First-principles data

According to DFT (PBEsol), N4 Sc3 Zr1 (space group Cmmm, no. 65) (constrained to the Sc3TiN4 lattice) has a bulk resistivity at room temperature of 8.1 uOhm cm. According to r2SCAN meta-GGA, Pd4 S1 (space group P-421c, no. 114) (-1% [110] uniaxial strain) has a calculated band gap of 0.00 eV. At the DFT-LDA level, Ir1 Mg1 Ni1 Sc1 (space group F-43m, no. 216) shows a heat of formation of -0.56 eV/atom. According to BEEF-vdW, Cu2In2Te3S (space group C2) has a heat of formation of -0.32 eV/atom. At the DFT-LDA level, Ba2SrCa3As6 (space group R32) shows an average volume per atom of 28.5 Å³ per atom. According to r2SCAN meta-GGA, zinc-blende HgSe (space group F-43m, no. 216) (+2% (110) biaxial strain) (remark: without LO-TO splitting) has a highest phonon wavenumber at q = 0 (without LO–TO splitting) of 112 1/cm. In the lab, unstrained HgSe (F-43m) shows a highest zone-centre phonon of 133 cm⁻¹ (90 K, Raman scattering). According to PET-OMat-S (machine-learned potential), Ni1 Ru1 Sn4 (space group R-3m, no. 166) has an average volume per atom of 21.3 Å³ per atom. At the DFT-LDA level, As1 Na3 Sb2 Sr3 (space group P-62m, no. 189) (at p = 6 GPa) shows a calculated minimum direct band gap of 0.978 eV. According to HSE06 hybrid DFT, Co1 Mn1 Ni4 (space group Pmm2, no. 25) (at p = 20 GPa) has an average volume per atom of 10.6 Å³ per atom. At the PET-OMat-S (machine-learned potential) level, Li1 N3 (space group R-3m, no. 166) shows an average volume per atom of 11.3 Å³ per atom. At the DFT (PBEsol) level, As1 O1 Y1 Zn1 (space group P4/nmm, no. 129) (constrained to the LaZnAsO lattice) shows a calculated band gap of 1.01 eV. In experiments on unstrained As1 O1 Y1 Zn1 (P4/nmm), the band gap is 1.9 eV (optical). According to PET-MAD-S 1.6 (machine-learned potential), La2 Pd1 Si3 (space group Pmm2, no. 25) (+3% (001) biaxial strain) (remark: without LO-TO splitting) has a highest phonon wavenumber at q = 0 (without LO–TO splitting) of 382 1/cm. At the LAK level, C4 Cr1 Nb3 (space group Pm-3m, no. 221) shows a net magnetic moment μ of 0.30 μB per atom. At the DFT (PBEsol) level, chalcopyrite ZnSnN2 (space group I-42d, no. 122) (+1% [001] uniaxial strain) shows an average volume per atom of 13.4 Å³ per atom. At the MACE-MPA-0 (machine-learned potential) level, H1 O1 Sc1 Se1 (space group P21/m, no. 11) shows a G_VRH of 31.97 GPa, a VRH Young's modulus of 82.89 GPa, a Poisson's ratio ν_H in the Hill approximation of 0.296, an aggregate compressional wave velocity V_P of 5.238 km/s, a polycrystalline transverse sound velocity of 2.818 km/s and a Θ_D (elastic) of 383.9 K. At the vdW-DF3-opt1 level, Al1 La1 Sn1 (space group P-6m2, no. 187) (remark: doubtful) shows an average electron speed at the Fermi level of 3.563 10⁵ m/s.